PBE run on ZrTiSi4 (F222) finished: volume = 15 Å³/atom
PBE run on Li18Si3Ge5 (P3m1) finished: volume = 16 Å³/atom
PBE run on Au9Ag2CuIn3 (P3m1), pressurized to 2 GPa finished: volume = 20 Å³/atom
GFN1-xTB (tight binding) run on HfTi2V2N5 (R-3m), -1.6% uniaxial strain along [0001] (remark: doubtful: it relaxed to a cell whose proportions differ from the given one's by over 8%) finished: volume = 9 Å³/atom
PBEsol run on WRuC (R3m) finished: volume = 12 Å³/atom
PBEsol run on Fe7Co (Im-3m), -1.2% biaxial strain in the (001) plane finished: volume = 11 Å³/atom
rSCAN run on GaN (P63/mmc) finished: volume = 10 Å³/atom; vs expt.: GaN (P63mc): volume = 11.52 Å³/atom (diffraction)
SevenNet-l3i5 (machine-learned potential) run on body-centered cubic Mo finished: volume = 16 Å³/atom; vs expt.: volume = 15.59 Å³/atom (diffraction)